Simulation summary

MnPd5 [Amm2]; GGA-PBEsol; theoretical band gap 0.00 eV
B2 TiRu [Pm-3m]; HSE; elastic constant C44 107.8 GPa; Poisson's ratio (Hill average) 0.265; longitudinal speed of sound in a polycrystal 6.982 km/s; transverse speed of sound in a polycrystal 3.949 km/s; elastic Debye temperature 539.2 K
orthorhombic CaZrO3 [Amm2], fixed PbZrO3 cell; TASK; median energy of the optical transitions 9.695 eV
tetragonal LaCo2Zn2 [I4/mmm]; MACE-MPA-0 (machine-learned potential); lowest optical phonon at the zone centre (negative if imaginary) 93.14 cm⁻¹
tetragonal LaBi2O4Cl [P4/mmm], ε_biax = +1% in the (001) plane, all other strains zero; HSE; theoretical smallest direct gap 2.649 eV; hole mass (harmonic mean over directions) 0.987 m_e; median energy of the optical transitions 7.396 eV; vs experimental value: unstrained LaBi2O4Cl (P21/c): band gap = 2.79 eV (powder, optical absorption edge)
monoclinic YbHOSe [P21/m]; r²SCAN; bulk modulus 74 GPa
Ag7Zr6F31 [R-3], -1% uniaxial strain along [11-20]; HSE; electron effective mass 0.73 electron masses
hexagonal Zn4InAlO7 [P63/mmc], uniaxial [1-100] strain of -0.8%; GGA-PBEsol; electron effective mass 0.22 electron masses
hexagonal InAlS3 [P63/mmc], (10-10) in-plane biaxial strain of -2%; GGA-PBEsol (remark: doubtful); mean electronic relative permittivity 7.645; long-wavelength refractive index (mean over directions) 2.765
ZrCu6Al [P4/mmm], on the lattice of ZrPt6Al; r²SCAN; density of states within about 0.2 eV of the Fermi level 0.540 states/eV per atom
orthorhombic Ca3TiN3 [Cmcm]; r²SCAN (remark: doubtful: it includes the strain energy of another functional's geometry); formation energy -1.25 eV per atom
tetragonal LuFeC2 [P4/nmm]; OFR2; density of states within about 0.2 eV of the Fermi level 0.412 states/eV per atom; spin polarisation near the Fermi level -47.25 %; largest spin moment on one atom 1.018 μB
cubic NaLaRuH6 [F-43m]; SevenNet-0 (machine-learned potential); bulk modulus 46 GPa
tetragonal FePO4 [I41/a], pressure: 6 GPa; HSE; theoretical band gap 3.23 eV
monoclinic AsTe2 [C2/m]; M06-SX; theoretical band gap 0.61 eV
Mg2CdHgTe4 [I-4], -3% biaxial strain in the (001) plane; TASK; theoretical band gap 2.25 eV
Al2STe2 [Imm2]; HSE; theoretical band gap 3.31 eV
tetragonal MgAu2SiSe4 [I-42m]; mBEEF; electron effective mass 0.06 electron masses
rhombohedral CaCu2In [R-3m]; RPA@r2SCAN; formation energy -0.16 eV per atom
monoclinic C10H8BrAs3O2 [P21/m]; r2SCAN+D3(BJ); formation energy 0.05 eV per atom
rhombohedral HgZn4As3 [R-3m]; PET-OMAD-S (machine-learned potential); shear modulus (Hill average) 16.48 GPa; Young's modulus (Hill average) 44.99 GPa; elastic constant C11 88.60 GPa; elastic constant C12 52.72 GPa; elastic constant C13 37.49 GPa; elastic constant C33 73.02 GPa
orthorhombic HfMo5 [Cmmm], fixed TiMo5 cell; HSE; density of states within about 0.2 eV of the Fermi level 0.352 states/eV per atom
tetragonal AlB4N5 [I-4m2], ε_biax = -1.5% in the (100) plane, all other strains zero; GFN1-xTB (tight binding) (remark: doubtful); hole mass (harmonic mean over directions) 2.022 m_e
tetragonal Pd3Al [I4/mmm]; r²SCAN; formation energy -0.62 eV per atom